When half-Heusler ZrRhSb is calculated with HSE, the incompressibility is 155 GPa.
When the (110) surface of ScTiCu4Al2 (I41/amd) (4.3 Å film) is calculated with HSE, the density of states within about 0.2 eV of the Fermi energy is 0.523 states/eV per atom.
When an orthorhombic RbAu2PSe4(001) slab (I222) (thickness t = 13.1 Å) is calculated with r²SCAN, the theoretical E_g is 1.80 eV.
We ran r²SCAN on an Ag-for-Pd substitution (next to 2 Mg and 10 Pd) in rhombohedral MgPd5 (R32) (1-in-20 replacement) and found that its unit-cell edge length a is 4.817 Å, its cell length c is 13.67 Å, its average distance from the impurity site to the 12 nearest atoms is 2.800 Å and its change in cell volume per atom is 0.653 %.
When an orthorhombic Bi3SbS6(100) slab (Cmc21) (thickness t = 10.9 Å) is calculated with sX-LDA (remark: doubtful: the cells may differ in a second way, such as a distortion that only some of them made, so their differences needn't come from the stated change), the theoretical minimum direct energy gap is 2.000 eV.
When cubic PdAuIn2 (Fm-3m) is calculated with r²SCAN, the mean atomic volume is 18.6 Å3/atom.
We ran r²SCAN on an As-for-P substitution in tetragonal CaCu2P2 (I4/mmm) (1-in-18 replacement) and found that its ΔE_sub is 0.20 eV.
We ran GGA-PBEsol on a W-for-Sc substitution (8-fold site) in orthorhombic Sc3CoCu2 (Cmmm) (16.7% W-doped) and found that its unit-cell edge length a is 4.490 Å, its lattice constant b is 13.21 Å, its cell length c is 3.150 Å, its average distance from the impurity site to the 8 nearest atoms is 2.661 Å and its change in cell volume per atom is -1.869 %.
When a neutral Zn antisite on the Ge site in orthorhombic Rb2ZnGe (Cmcm) (32-atom supercell) is calculated with WC (remark: doubtful: a missing or small moment may come from starting with too little spin, or none), the total spin moment per cell is 0.000 μB and the highest spin moment of any atom is 0.000 μB.
When a neutral Fe vacancy in BaFeCoP2 (I-4m2) (25-atom cell, from the pure elements) is calculated with SevenNet-l3i5 (machine-learned potential), the ΔE_f is 1.12 eV.
When orthorhombic Y5Ir2In4 (Pbam) is calculated with HISS, the density of states within about 0.4 eV of the Fermi energy is 0.397 states/eV per atom.
We ran PBEsol+DMFT on a tetragonal VSiSb(100) slab (P4/nmm) (thickness t = 7.0 Å) and found that its largest lasting magnetic moment of any d shell in the paramagnetic regime is 1.813 μB and its largest instantaneous d-shell magnetic moment is 2.540 μB.
When In2Ga2Te3S (Fmm2) is calculated with MS1, the theoretical E_g is 0.00 eV.
When the (110) surface of MgZrRuRh (F-43m) (6.7 Å film) is calculated with GGA-PBEsol, the work function is 4.39 eV.
When antiperovskite Ti3AlC is calculated with HSE03, the density of states within about 0.4 eV of the Fermi energy is 0.514 states/eV per atom.
When a Sb-for-Cu substitution in Cu3Au-type PtCu3 (1-in-24 replacement) is calculated with r2SCAN+SOC, the density of states within about 0.4 eV of the Fermi energy is 0.316 states/eV per atom.
When a neutral Li interstitial defect in trigonal ordered HfSe0.5Te1.5 (P-3m1) (36-atom supercell, referenced to the pure elements) is calculated with optB88-vdW (remark: doubtful: it includes the strain energy of another functional's geometry), the ΔE_f is -1.26 eV.
We ran HSE on the (10-10) surface of SrAu2Cu (R-3m) (3.8 Å film) (remark: doubtful: it includes the strain energy of another functional's geometry) and found that its γ_surf is 0.89 J m⁻².
When CsAsF4 (C2) is calculated with GGA-PBEsol, the formation enthalpy is -2.43 eV atom⁻¹.
We ran r²SCAN on a Ta-for-Nb substitution in tetragonal NbW6Mo (P4/mmm) (1-in-4 replacement) and found that its ΔE_sub is -0.14 eV.
When an orthorhombic Mo3Ag(010) slab (Cmmm) (thickness t = 4.3 Å) is calculated with PET-OMat-S (machine-learned potential), the γ_surf is 1.86 J m⁻².
We ran r²SCAN on the (010) surface of Pb3S2Se (P21/m) (9.0 Å film) and found that its geometric slab thickness excluding atomic radii is 6.010 Å.
When Ge2Sb4S3Te5 (Cm) is calculated with CAM-B3LYP+SOC, the theoretical largest energy gap near the Fermi level is 0.780 eV and the theoretical highest occupied to lowest unoccupied eigenvalue gap is 0.780 eV.
When an orthorhombic Ca2Pd2Ag(100) slab (Immm) (thickness t = 8.9 Å) is calculated with r2SCAN+SOC (remark: doubtful: it includes the strain energy of another functional's geometry), the γ_surf is 0.99 J m⁻².
We ran HSE on a neutral Ir antisite on the Y site in hexagonal Y3Ir2In4 (P-6) (27-atom supercell) and found that its density of states within about 0.4 eV of the Fermi energy is 0.412 states/eV per atom.
When monoclinic ordered Ta0.75Nb0.25NO (C2) is calculated with r²SCAN, the polycrystalline transverse sound velocity is 3.001 km s⁻¹ and the Θ_D (elastic) is 425.6 K.
When a rhombohedral BaPdInGa(11-20) slab (R3m) (thickness t = 8.9 Å) is calculated with rMS-RPBEl, the work function is 2.96 eV.
We ran GGA-PBEsol on a W-for-Ti substitution in tetragonal ZrTi2Mo (P4/mmm) (1-in-16 replacement) and found that its ΔE_sub is 0.02 eV.
We ran GGA-PBEsol on CeAl (Cmcm) and found that its unit-cell edge length a is 9.340 Å, its lattice constant b is 7.318 Å, its cell length c is 5.212 Å, its density ρ is 6.231 g cm⁻³, its average nearest-neighbor distance is 2.830 Å and its shortest interatomic distance d_min is 2.606 Å. In the lab, it shows a = 9.29, b = 7.684, c = 5.737 Å (powder X-ray diffraction, on the paper's own axes) and a density of 5.411 g/cm³ (rhombic, X-ray density).
We ran TM on a cubic platinum digermanide(110) slab (Fm-3m) (thickness t = 10.6 Å) and found that its density of states within about 0.2 eV of the Fermi energy is 0.373 states/eV per atom.
We ran HSE on a tetragonal BeCN2(100) slab (I-4m2) (thickness t = 14.8 Å) and found that its theoretical minimum direct energy gap is 5.520 eV.
We ran HSE on rhombohedral Sc5C (R-3m) and found that its density of states within about 0.2 eV of the Fermi energy is 1.015 states/eV per atom.